First-principles data

1. Al3ScO6 (R-3): r²SCAN volume 9.7 Å³ per atom
2. ordered Zn0.25Cd0.75S (I-42m): PBEsol formation energy -0.69 eV per atom
3. Li4Sr3SnGeN6 (Cm): LAK electron effective mass 0.32 electron masses
4. MgSiAs2 (Cm): PBEsol lowest optical phonon at the zone centre (negative if imaginary) 24.78 cm⁻¹
5. ordered Ge0.5Si0.5C (P-6m2), at a pressure of 1.5 GPa: r²SCAN+D3(BJ) volume 14.3 Å³ per atom
6. CGe2Si2 (R3m): r²SCAN (remark: without LO-TO splitting) highest zone-center phonon 728 cm⁻¹
7. osbornite (titanium nitride), (111) in-plane biaxial strain of +1.2%: GFN1-xTB (tight binding) volume 9.3 Å³ per atom; vs lab value: unstrained TiN (Fm-3m): volume = 9.51 Å³/atom (diffraction)
8. Ta2TiV2N5 (P3m1): PBEsol density of states within about 0.2 eV of the Fermi level 0.321 states/eV per atom, shear modulus (Hill average) 234.6 GPa, Young's modulus (Hill average) 570.4 GPa, elastic constant C11 620.1 GPa, elastic constant C12 193.2 GPa, elastic constant C13 134.3 GPa
9. CdAs2 (I4122): r²SCAN formation energy -0.15 eV per atom; vs lab value: formation enthalpy = -0.08084 eV/atom (emf of a molten-salt cell)
10. RbLi2AsBr6 (R-3): SCAN+rVV10 volume 31.4 Å³ per atom
11. HfTaW2Si2 (Fmm2): PBEsol bulk modulus 232 GPa
12. LiCaN (P42/mmc): PBEsol+D3(BJ) formation energy -0.83 eV per atom; vs lab value: LiCaN (Pnma): formation enthalpy = -217 kJ/mol (powder, high-temperature oxide melt drop solution calorimetry)
13. AuCuSi (F-43m): HSE06 (remark: doubtful: it includes the strain energy of another functional's geometry) formation energy 0.06 eV per atom
14. CoNiCuGa2 (P3m1): LAK density of states within about 0.2 eV of the Fermi level 0.623 states/eV per atom
15. IrNiSi4 (R-3m): r²SCAN resistivity from phonons at 300 K (in the basal plane) 14.73 μΩ cm, resistivity from phonons at 300 K (along c) 19.60 μΩ cm, electron-phonon coupling constant λ 0.384, electrons' mean free path at 300 K 11.89 nm
16. MgCd2Zn3O6 (R3): PET-OMat-S (machine-learned potential) lowest optical phonon at the zone centre (negative if imaginary) 62.15 cm⁻¹